Calculated properties

According to PBE, tetragonal Bi2IrFeO6 (No. 99) has a volume of 13 Å^3/atom.
At the GFN1-xTB (tight binding) level, trigonal WMo3S4Se4 (No. 156) (remark: doubtful: it relaxed to a cell whose proportions differ from the given one's by over 8%) shows a volume of 19 Å^3/atom.
At the PET-OMAD-S+D3(BJ) (machine-learned potential) level, rhombohedral PbSnSb2 (No. 160) shows a volume of 38 Å^3/atom.
At the revPBE level, perovskite CaMnO3 (No. 62) (remark: not the ground state) shows a volume of 11 Å^3/atom.
According to PET-OMat-S (machine-learned potential), InSb (uniaxially strained by -1% along [001]) has a volume of 36 Å^3/atom. In the lab, unstrained InSb (F-43m) shows a volume of 34.12 Å³/atom (diffraction).
According to PBE, cubic Ti6Co7Ga16 (No. 225) has a volume of 14 Å^3/atom.
At the LDA level, cubic Ca3In (No. 225) shows a volume of 29 Å^3/atom.
At the r2SCAN level, zinc-blende SiGe (No. 216) shows a volume of 21 Å^3/atom.
According to revPBE+D3(BJ), θ-Al2O3 ((001)-plane biaxial strain: +2%) has a volume of 10 Å^3/atom. Experimentally, unstrained Al2O3 (C2/m) has a volume of 9.37 Å³/atom (diffraction).
At the PBE level, cubic SnSi7 (No. 215) ((001)-plane biaxial strain: -0.5%) shows a volume of 22 Å^3/atom.
At the Tersoff (force field) level, GeSi3 (P-4m2) (+2% biaxial strain in the (100) plane) shows a volume of 21 Å^3/atom.
At the MACE-MPA-0 (machine-learned potential) level, monoclinic YScSi2O7 (No. 15) (ordered C2 structure with 33% unlike-atom pairs) shows a volume of 13 Å^3/atom.
According to r2SCAN, pyrite-type CuS2 (uniaxially strained by -1% along [111]) has a volume of 16 Å^3/atom. In experiments on unstrained CuS2 (Pa-3), the volume is 16.17 Å³/atom (diffraction).
According to MACE-MPA-0 (machine-learned potential), tetragonal RuCoAl2 (No. 139) (uniaxially strained by +1% along [100]) has a volume of 13 Å^3/atom.
At the GFN1-xTB (tight binding) level, rhombohedral Ge2Si2C (No. 160) ((0001)-plane biaxial strain: -1%) shows a volume of 18 Å^3/atom.
At the SevenNet-l3i5+D3(BJ) (machine-learned potential) level, AlAsO4 (P3221) shows a volume of 14 Å^3/atom. Experimentally, it has a volume of 13.63 Å³/atom (293 K, diffraction).
At the CHGNet 0.3.0 (machine-learned potential) level, δ′-LiAl3 (Pm-3m) (+1.5% uniaxial strain along [111]) shows a volume of 16 Å^3/atom.
At the revPBE level, cubic Ti3Sn (No. 221) shows a volume of 18 Å^3/atom.
At the PBEsol level, orthorhombic MoAl (No. 67) shows a volume of 15 Å^3/atom.
According to PET-OMAD-S (machine-learned potential), rhombohedral Li3Zr2Ir3B (No. 160) has a volume of 14 Å^3/atom.
At the PBEsol level, orthorhombic NaLiGe2 (No. 44) shows a volume of 26 Å^3/atom.
According to PET-OMAD-S (machine-learned potential), orthorhombic Ta3WS8 (No. 65) has a volume of 19 Å^3/atom.
At the SevenNet-l3i5 (machine-learned potential) level, monoclinic ZnAl6SnN8 (No. 6) (uniaxially strained by -3% along [010]) shows a volume of 11 Å^3/atom.
At the PET-OMAD-S (machine-learned potential) level, orthorhombic SnSi3C2Ge2 (No. 38) (at 6 GPa) shows a volume of 16 Å^3/atom.
At the PET-MAD-S 1.6 (machine-learned potential) level, WC-type MoP shows a volume of 14 Å^3/atom. Experiment gives it a volume of 14.35 Å³/atom (diffraction).
At the PBE level, RuTiSn (P63/mmc) shows a volume of 17 Å^3/atom.
At the PBEsol level, orthorhombic MnCoNi2 (No. 47) ((001)-plane biaxial strain: -1.6%) (remark: not the ground state) shows a volume of 11 Å^3/atom.
According to PBEsol, monoclinic CoNiGeSi (No. 6) has a volume of 12 Å^3/atom.
At the MEAM (force field) level, L10 CuNi (P4/mmm) (+2% uniaxial strain along [100]) shows a volume of 11 Å^3/atom.
According to PET-OMat-S (machine-learned potential), tetragonal ZrGeO4 (No. 115) has a volume of 11 Å^3/atom. In the lab, ZrGeO4 (I41/a) shows a volume of 10.41 Å³/atom (diffraction).
At the MACE-MPA-0 (machine-learned potential) level, cubic MnCd (No. 221) (remark: not the ground state) shows a volume of 18 Å^3/atom.
According to PBEsol, rhombohedral CdZnSe2 (No. 160) has a volume of 25 Å^3/atom.